Simulation summary

[PBE+D2] Sb2SeTe2 [R-3m], free-standing 2D crystal, 3-layer: computed direct gap E_g,dir = 0.383 eV; vs measured: bulk Sb2SeTe2 (alloy, R-3m): band gap 0.42 eV (98 K, FTIR)